## InAs/Al₀.₆₈₇₅Ga₀.₃₁₂₅As₀.₅Sb₀.₅ (substrate: InP(110))
HSE06+SOC results
electron barrier from the first layer into the second: 1.06 eV
hole barrier from the first layer into the second: 0.0884 eV
calculated first layer's gap: 0.375 eV
calculated second layer's gap: 1.53 eV

## P-3m1 Ta2C(01-11) on F-43m AlSb(110)
r2SCAN+rVV10 results
shortest distance across: 2.02 Å
interface dipole: 0.163 eV

## Ca₄BiSb₃ (space group P3m1, trigonal)
r²SCAN results
volume: 32.8 Å³ per atom

## Hf3Si2 on CdS(0001)
r²SCAN results
interface energy: -0.512 J/m²

## GdSi on ZnS(110)
r²SCAN results
interface energy: -1.88 J/m²

## In₀.₂₅Ga₀.₇₅As₀.₁₈₇₅Sb₀.₈₁₂₅/In₀.₄₃₇₅Al₀.₅₆₂₅As₀.₅Sb₀.₅ (substrate: GaSb(001))
HSE06+SOC results
electron barrier from the first layer into the second: 0.328 eV
hole barrier from the first layer into the second: 0.454 eV
calculated first layer's gap: 0.335 eV
calculated second layer's gap: 1.12 eV

## cubic Y₂O₃(110) on top of chalcopyrite CuBS₂(101)
r2SCAN+rVV10 results
work of separation: 1.49 J/m²
shortest distance across: 1.32 Å
interface dipole: -2.32 eV

## tetragonal TiAl₃(112) on top of L12 CuAu₃(111)
r2SCAN+rVV10 results
work of separation: 3.06 J/m²
shortest distance across: 2.60 Å
contact potential: -0.857 eV

## hexagonal Ti(101̄1) on top of cubic AlAs(110)
r2SCAN+rVV10 results
remark: this method failed a lab check: work of separation
work of separation: 2.55 J/m²

## MnFe₃Co₂Rh₂ (space group Pn3̄m, cubic)
r²SCAN results
largest atomic moment: 3.65 μB
magnetisation: 2.14 T
size of the spin polarisation at Fermi level: 6 %
lead of parallel spins over the best other order: 183 meV per magnetic atom

## Ca₈TeS₇ (space group Fm3̄m, cubic)
r²SCAN results
density: 2.88 g/cm³
energy above competing phases: 41 meV/atom
cohesive energy: 4.83 eV/atom

## tetragonal InGaAs₂(100) [zincblende (110)] on top of half-Heusler LiZnN(110)
r2SCAN+rVV10 results
work of separation: 0.934 J/m²
shortest distance across: 1.96 Å
interface dipole: 1.33 eV

## Fm-3m NaBr(100) on Fm-3m CsF(100), fit 2
r2SCAN+rVV10 with HSE06 band edges results
valence offset (film less substrate): 0.658 eV
conduction offset (film less substrate): -1.35 eV

## fcc Al(111) on top of tetragonal BaSe₃(100)
r2SCAN+rVV10 results
remark: this method failed a lab check: work of separation
work of separation: 1.45 J/m²

## MgBe₂N₂ (space group P3̄m1, trigonal)
vdW-DF-cx results
volume: 7.7 Å³ per atom
measured: volume = 7.70 Å³/atom (diffraction)

## cubic SrO(100)/rhombohedral CdCN₂(011̄2) heterojunction, fit 2
r2SCAN+rVV10 with HSE06 band edges results
valence offset (film less substrate): -0.210 eV
conduction offset (film less substrate): 0.968 eV

## rhombohedral ZrCl₂(0001) contacted by hexagonal NbSe₂(0001)
r2SCAN+rVV10 with HSE06 band edges results
remark: this method failed a lab check: a barrier's change between two metals on one substrate
electron barrier: 1.19 eV
hole barrier: 0.180 eV

## tetragonal MoO₂(101) on top of tetragonal SnO₂(101)
r2SCAN+rVV10 results
remark: this method failed a lab check: work of separation
work of separation: 3.41 J/m²

## RuO₂(110)/ML PdSe₂ contact
r2SCAN+rVV10 results
unrelaxed work of separation: 0.637 J/m²
spacing: 1.92 Å
work function of the contact: 5.52 eV
change of vacuum level on adding the sheet: -0.428 eV

## cubic CdTe(100) on top of tetragonal TeO₂(101)
r2SCAN+rVV10 results
work of separation: 0.412 J/m²
shortest distance across: 2.21 Å
interface dipole: 0.344 eV

## Ru(0001)–SrMoO₄(112) interface
r2SCAN+rVV10 results
spacing: 1.64 Å

## cubic SrF₂(110)/cubic CsPbCl₃(110) heterojunction
r2SCAN+rVV10 with HSE06 band edges results
valence offset (film less substrate): -4.70 eV
conduction offset (film less substrate): 2.82 eV

## Ge₂Si₂O₇ (space group C2/c, monoclinic)
r²SCAN results
formation energy: -2.28 eV per atom

## Cr (space group Pm-3n)
r²SCAN results
bulk modulus: 275 GPa
measured: Cr (Im-3m): bulk modulus = 160.2 GPa